{"formula": "KSi3As3", "sg": "#55", "xc": "HSE", "theoretical minimum direct band gap [eV]": 2.07}
{"formula": "Hf4MoC4", "sg": "#87", "xc": "r²SCAN", "volume [Å^3/atom]": 13}
{"formula": "C18S2F10", "sg": "#2", "xc": "r2SCAN+D4", "magnetic moment [Bohr magnetons per atom]": 0.0}
{"formula": "rocksalt ThN", "xc": "r²SCAN", "bulk modulus K [GPa]": 186, "measured": "bulk modulus 175 GPa (high-pressure X-ray diffraction)"}
{"formula": "AuGaI4", "sg": "#82", "xc": "HSE", "theoretical minimum direct band gap [eV]": 2.70}
{"formula": "yttrium gallium garnet (Y3Ga5O12)", "case": "(110) face", "xc": "r²SCAN", "E_vac − E_VBM [eV]": 6.0}
{"formula": "Fe2Co2Al", "sg": "#166", "xc": "r²SCAN", "shear modulus μ [GPa]": 106, "elastic modulus (E) [GPa]": 267}
{"formula": "BaSrF4", "sg": "I41/amd", "xc": "r²SCAN", "shear modulus μ [GPa]": 29, "elastic modulus (E) [GPa]": 77}
{"formula": "CuNbF6", "sg": "P42/mcm", "case": "(001) surface", "xc": "r2SCAN+rVV10", "remark": "perhaps lowered by a distortion", "surface energy γ [J/m2]": 0.2}
{"formula": "LiFeGeO4", "sg": "#74", "xc": "r2SCAN+U", "magnetic moment [Bohr magnetons per atom]": 0.0}
{"formula": "BaPd2In", "sg": "Pnma", "case": "(110) surface", "xc": "r²SCAN", "work function [eV]": 3.2}
{"formula": "Ga2SnTe", "sg": "#122", "xc": "r2SCAN+rVV10", "calculated density [g/cm³]": 5.43, "formation energy ΔEcp relative to the most competing phases [meV/atom]": 41, "cohesion energy [eV atom⁻¹]": 3.18}